Within PBEsol, Mg3PCl3 (Pm-3m) (remark: doubtful) is found to have a reciprocal of the direction-averaged inverse hole effective mass of 0.652 m₀.
In experiments on AlN (F-43m), the smallest direct gap is 5.93 eV (film, spectroscopic ellipsometry). AlN (Fm-3m) was studied in r2SCAN0, where its calculated minimum direct band gap equals 8.472 eV.